AgBP2S6 (#5), two-dimensional crystal, 2 layers by HSE06@PBE => computed Eg (direct) 2.213 eV
CaCd2C3N6 (C2/m) by GGA-PBEsol => computed Eg (direct) 2.784 eV
chalcopyrite silver gallium sulfide (#122), (110) face, 10.2 Å film by HSE06+D3(BJ)-ATM => computed Eg (direct) 2.684 eV; vs experiment: bulk AgGaS2 (I-42d): band gap = 2.67 eV (powder, UV-visible diffuse reflectance)
lead selenide (#63) by HSE06@PBE => computed Eg (direct) 1.199 eV; vs experiment: PbSe (rocksalt, Fm-3m): smallest direct gap = 0.29 eV (300 K)
NaBaBi (P-62m), (10-10) surface, 22.3 Å film by HSE06@PBE => computed Eg (direct) 0.805 eV
ordered MoS1.5Se0.5 (#6) by HSE06@PBE => computed Eg (direct) 1.693 eV
ordered Al0.5In0.5N (#160), (11-20) face, 4.9 Å film by HSE06@PBE => computed Eg (direct) 1.696 eV; vs experiment: Al0.5In0.5N (alloy, wurtzite, P63mc): optical gap = 2.56 eV (film, sputtered on sapphire, degenerate n-type 10^20-10^21 cm-3, Burstein-Moss shifted)
GaS (R-3m), sheet, 3 layers by HSE06@PBE => computed Eg (direct) 2.730 eV; vs experiment: GaS (3-layer polytype, R-3m): band gap = 2.55 eV (film, room-temperature photoluminescence)
ordered CdSe0.4Te0.6 (#119) by PBEsol+D3 => computed Eg (direct) 0.581 eV
ordered AgBr0.25Cl0.25I0.5 (#107), two-dimensional crystal, 2 layers by PBE0@PBE => computed Eg (direct) 3.188 eV
ordered Ga0.75Al0.25As0.75Sb0.25 (#8), (010) face, 8.2 Å film by rSCAN => computed Eg (direct) 1.602 eV
hexagonal yttrium oxide (#164), (0001) face, 11.6 Å film by HSE06@PBE => computed Eg (direct) 5.969 eV; vs experiment: bulk Y2O3 (cubic, Ia-3): band gap = 5.6 eV
t-zirconia by GGA-PBE => computed Eg (direct) 4.212 eV; vs experiment: ZrO2 (tetragonal, P42/nmc): smallest direct gap = 5.87 eV (film, nanostructure, 5 nm layers in Al2O3 nanolaminate, Al2O3 absorption subtracted, optical transmission and reflection)
ordered Sn0.5Ge0.5S0.5Se0.5 (#26) by HSE06@PBE => computed Eg (direct) 1.414 eV
hexagonal zinc telluride (#186), (11-20) face, 6.4 Å film by AM05 => computed Eg (direct) 2.569 eV; vs experiment: ZnTe (P63mc): optical gap = 3.13 eV (nanostructure, 1.5 nm, (11-20) face, UV-Vis absorption)
magnesium aluminum nitride (MgAl2N2) (#166), (11-20) face, 6.1 Å film by HSE => computed Eg (direct) 1.682 eV
anduoite (ruthenium diarsenide), (010) face, 12.3 Å film by HSE => computed Eg (direct) 1.086 eV
ZnNa2GeO4 (#12) by GGA-PBE => computed Eg (direct) 1.899 eV
ScH2Cl (#191), (11-20) face, 7.1 Å film by WC => computed Eg (direct) 1.030 eV
vacancy-ordered double perovskite cesium hexachlorostannate, (111) face, 18.6 Å film by revTPSS => computed Eg (direct) 3.093 eV; vs experiment: bulk Cs2SnCl6 (vacancy-ordered double perovskite, Fm-3m): band gap = 3.9 eV
zinc-blende GaAs (F-43m), (110) surface, 16.1 Å film by HSE06@PBE => computed Eg (direct) 1.507 eV; vs experiment: bulk GaAs (cubic, F-43m): band gap = 1.42 eV (direct)
wurtzite cadmium sulfide (#186), (10-10) face, 3.6 Å film by PBE0@PBE => computed Eg (direct) 3.655 eV; vs experiment: bulk CdS (wurtzite, P63mc): band gap = 2.5 eV (bulk)
lithium antimonide (#225), (110) face, 9.3 Å film by HSEsol => computed Eg (direct) 1.479 eV; vs experiment: Li3Sb (Fm-3m): smallest direct gap = 3.1 eV (film, optical)
B20 RuGe (P213) by HSE (remark: doubtful: the step to a band edge, which was taken from another method's bands, may not hold here) => computed Eg (direct) 0.658 eV; vs experiment: band gap = 0.15 eV (B20 cubic, ceramic, electrical resistivity)
calcium zinc oxide (CaZnO2) (#166) by HSE03 => computed Eg (direct) 3.701 eV
Ga3In3Se2Te4 (#8), two-dimensional crystal, 2 layers by HSE06@PBE => computed Eg (direct) 1.625 eV
monoclinic indium monoselenide, two-dimensional crystal, 2 layers by r2SCAN+rVV10 => computed Eg (direct) 2.037 eV; vs experiment: bulk InSe (layered): smallest direct gap = 1.42 eV (optical)
BiSbI6 (#146), two-dimensional crystal, 3 layers by r2SCAN+rVV10 => computed Eg (direct) 2.426 eV
wurtzite indium arsenide (#186), (11-20) face, 10.7 Å film by HSEsol => computed Eg (direct) 1.390 eV; vs experiment: InAs (wurtzite, P63mc): band gap = 0.48 eV (nanostructure, 10 K, polarized photocurrent spectroscopy)
ordered In0.75Ga0.25Se (#8), two-dimensional crystal, 1 layer by HSE06@PBE => computed Eg (direct) 2.388 eV
yttrium silver selenide (YAgSe2) (#156), (11-20) face, 4.1 Å film by HSE06@PBE => computed Eg (direct) 3.074 eV
lithium aluminate (#92), (001) face, 9.4 Å film by HSE06@PBE => computed Eg (direct) 5.518 eV